DFT results

Crystal  Symmetry  System  Theory  Remark  Result  expt.
Cd2Sn2Sb3  R-3m  -  rev-vdW-DF2  -  formation energy 0.02 eV per atom  -
CdCl4Li2  P4122  temperature: 600, bands: hse06, carriers: electrons, doping: 19  AMSET without the carriers' screening of phonons (r²SCAN's bands fitted to HSE06's, with spin-orbit coupling)  -  thermoelectric power from AMSET for 10¹⁹ electrons/cm³ at 600 K -296 μV K⁻¹  -
GaTe6Y3  Cmc21  temperature: 300  derived from AMSET without the carriers' screening of phonons (r²SCAN's bands fitted to HSE06's, with spin-orbit coupling), and from the phonons' Boltzmann equation (r²SCAN)  -  peak p-type ZT at 900 K with the lattice thermal conductivity scaled from 300 K 0.85  -
delafossite CuLaO2  R-3m  temperature: 300  DFT-r2SCAN  -  max. principal κL (300 K, BTE, r2SCAN) 20.30 W/(m·K); Tr(κL)/3 of the isotopically pure material at 300 K (BTE, r2SCAN functional) 15.16 W/(m·K); r2SCAN BTE 4ph share of heat-carrying phonon scattering at T = 300 K 17.7 %; MFP below which phonons contribute 50% of κ_lat at 300 K (r²SCAN, BTE) 180.0 nm; r2SCAN-BTE κl ∥ a at 300 K 12.51 W/(m·K); r2SCAN lattice thermal conductivity κL in the b direction at 300 K from the phonon Boltzmann equation 12.51 W/(m·K)  -
LaGd2AcCu2TiO10  P21  -  r²SCAN+U  -  volumetric mass density 7.79 g/cm3  -
MgN2V  R-3m  -  DFT-PBEsol  -  shear modulus μ 168 GPa; Young's modulus E 403 GPa  -
CaCu4N2  P42/mnm  -  DFT-r2SCAN  -  magnetic moment 0.00 μB/atom  -
HfO4Sn  Pc  -  DFT-r2SCAN  -  volumetric mass density 8.55 g/cm3; decomposition energy ΔEd (compound minus competing phases) 42 meV atom⁻¹; atomization energy per atom 6.29 eV per atom  -
CuO3Se  Pbca  -  r²SCAN+U  -  compression modulus 64 GPa  -
N3Y2Zr2  C2/m  (31-1) surface plane  DFT-r2SCAN  -  vacuum work function 2.94 eV  -
BaMn2Te5  P4/nmm  -  r²SCAN+rVV10  -  magnetic moment 0.00 μB/atom  -
Mg2O3Ti  R-3m  -  DFT-r2SCAN  -  max. principal κL (300 K, BTE, r2SCAN) 42.61 W/(m·K); r2SCAN isotope effect P = (κ_pure − κ_nat)/κ_nat on the lattice thermal conductivity at 300 K 16.4 %  -
F4Ga2O  P-1  (011) surface plane  r²SCAN+rVV10  -  surface energy per unit area 0.71 J/m²  -
AsGeO6Y  P312  -  DFT-r2SCAN  -  compression modulus 182 GPa  -
C15 Mo2Zr  -  -  DFT-r2SCAN  -  cell volume per atom 18.3 Å3/atom  volume 17.92 Å³/atom (diffraction)
Co2SeSnTi2  P-4m2  (100) surface plane, no spin  DFT-r2SCAN  may be polar  surface energy per unit area 1.88 J/m²  -